Task: estimate the LDA result for Li$_{2}$InHg in Fm-3m (at 2 GPa).
Answer: DOS near E$_{F}$ (about ±0.2 eV) 0.264 states/eV per atom, G$_{VRH}$ 36.38 GPa, Young's modulus E in the Hill approximation 91.62 GPa, C11 85.71 GPa, C12 52.30 GPa and C44 60.82 GPa

Task: estimate the PBE0@PBE result for InF$_{3}$ (indium fluoride) in R-3c.
Answer: calculated VBM–CBM gap 7.2 eV
Measurements on it find a band gap of 8.2 eV.

Q: What does PBEsol give for Co$_{4}$HfZrSi$_{4}$ in Cmmm?
A: The DOS near E$_{F}$ (about ±0.2 eV) is 0.543 states/eV per atom.

Task: estimate the PBE result for Pb$_{2}$ZrRuO$_{6}$ in P4/mmm.
Answer: net magnetic moment μ 0.2 μ_B/atom

Q: What does PBE give for ScZnAlC2 in P-4m2 (at 3 GPa)?
A: The volume per atom is 13 Å3/atom.

Q: What does MACE-MPA-0 (machine-learned potential) give for AgCuAl$_{2}$ in P4/mmm?
A: The C44 is 16.39 GPa, the isotropic Poisson ratio (VRH) is 0.390, the longitudinal sound speed in the polycrystalline material is 4.554 km/s, the shear sound speed (polycrystalline) is 1.933 km/s and the elastic-constant Debye temperature T$_{D}$ is 263.5 K.

Q: What does optB88-vdW give for C40 CrSi2 in P6222 (at 3 GPa) (remark: without LO-TO splitting)?
A: The highest optical phonon frequency at Γ is 463 cm^-1.
Experimentally, CrSi2 (P6422) at ambient pressure has a highest zone-centre phonon of 456 cm⁻¹ (single crystal, 295 K, circularly polarised Raman).

Q: What does GW (G0W0 from PBE) give for InS (indium monosulfide) in P-6m2?
A: The calculated VBM–CBM gap is 1.4 eV.
Measurements on InS (β, orthorhombic, Pnnm) find a band gap of 2.07 eV (indirect).

Q: What does PBE give for Pb$_{2}$BiTaO$_{6}$ in Amm2 (remark: doubtful: it includes the strain energy of another functional's geometry)?
A: The formation energy from the elements is -1.7 eV/atom.

Task: estimate the PBE result for willemite-II silicon nitride in I-43d (+2.4% uniaxial strain along [111]).
Answer: uniaxial normal stress (compression negative) 11.30 GPa

Q: What does PBE+D3(BJ) give for HfVPtTe6 in P3m1 (-0.75% biaxial strain in the (0001) plane)?
A: The lattice parameter along the a axis is 3.873 angstrom, the unit cell dimension c is 17.86 angstrom, the density is 8.516 g/cm^3, the mean NN distance is 2.751 angstrom, the shortest Pt nearest-neighbour distance is 2.662 angstrom and the longest Pt–neighbour distance in the first coordination sphere is 2.664 angstrom.

Q: What does MACE-MPA-0 (machine-learned potential) give for Sn$_{3}$Si$_{5}$ in R3m?
A: The C44 is 23.01 GPa, the isotropic Poisson ratio (VRH) is 0.339, the empirically estimated Vickers hardness is 3.870 GPa, the longitudinal sound speed in the polycrystalline material is 5.120 km/s, the shear sound speed (polycrystalline) is 2.527 km/s and the elastic-constant Debye temperature T$_{D}$ is 286.3 K.